DFT results

With rigid-ion Morse (force field), we obtain for Ba<sub>2</sub>SrTi<sub>3</sub>O<sub>9</sub> (#156) (remark: doubtful; without LO-TO splitting) a top zone-centre optical mode of 760 cm⁻¹.
With PET-MAD-S 1.6 (machine-learned potential), we obtain for BC<sub>2</sub>As (#25) (+2% biaxial strain in the (100) plane, other dimensions held) (remark: without LO-TO splitting) a top zone-centre optical mode of 938 cm⁻¹.
Calculations on HfSnO<sub>4</sub> (#65) (+3% biaxial strain in the (001) plane, other dimensions held) with PBE (remark: without LO-TO splitting) yield a top zone-centre optical mode of 671 cm⁻¹.
Calculations on 1T-CrTe<sub>2</sub> with optB88-vdW (remark: without LO-TO splitting) yield a top zone-centre optical mode of 218 cm⁻¹.
Calculations on Sb<sub>2</sub>AlAs<sub>3</sub> (#156) with SevenNet-l3i5 (machine-learned potential) (remark: without LO-TO splitting) yield a top zone-centre optical mode of 328 cm⁻¹.
When CsCl (Pm-3m) is measured, the highest zone-centre phonon is 101 cm⁻¹ (film, far-infrared transmission). With PBE, we obtain for α-CsCl (#221) (+0.75% biaxial strain in the (111) plane) (remark: without LO-TO splitting) a top zone-centre optical mode of 79 cm⁻¹.
With PBE, we obtain for Pb3Se2Te (I4/mmm) (remark: without LO-TO splitting) a top zone-centre optical mode of 111 cm⁻¹.
Calculations on LaAg2 (P6/mmm) (on the lattice of LaCu2) with PET-OMat-S (machine-learned potential) (remark: without LO-TO splitting) yield a top zone-centre optical mode of 260 cm⁻¹.
With PBE, we obtain for BeZnO<sub>2</sub> (#156) (+1.5% biaxial strain in the (0001) plane, other dimensions held) (remark: without LO-TO splitting) a top zone-centre optical mode of 803 cm⁻¹.
With PET-OMAD-S (machine-learned potential), we obtain for a 2D slab of NiPS<sub>3</sub> (remark: without LO-TO splitting) a top zone-centre optical mode of 529 cm⁻¹.
Calculations on L10 NiCu (-2.4% biaxial strain in the (001) plane, other dimensions held) with EAM (force field) (remark: without LO-TO splitting) yield a top zone-centre optical mode of 302 cm⁻¹.
With MACE-MPA-0 (machine-learned potential), we obtain for BaSeS (#9) (remark: without LO-TO splitting) a top zone-centre optical mode of 321 cm⁻¹.
With Stillinger-Weber (force field), we obtain for HgZnS<sub>2</sub> (#186) (+2.4% uniaxial strain along [11-20]) (remark: without LO-TO splitting) a top zone-centre optical mode of 448 cm⁻¹.
With PBEsol, we obtain for ScCuS<sub>2</sub> (#156) (-0.8% uniaxial strain along [0001]) (remark: without LO-TO splitting) a top zone-centre optical mode of 373 cm⁻¹.
With PET-MAD-S 1.6 (machine-learned potential), we obtain for a 2D slab of WTe<sub>2</sub> (remark: without LO-TO splitting) a top zone-centre optical mode of 238 cm⁻¹.
With SevenNet-l3i5 (machine-learned potential), we obtain for Na3Co3GeO8 (P2/m) (remark: without LO-TO splitting) a top zone-centre optical mode of 645 cm⁻¹.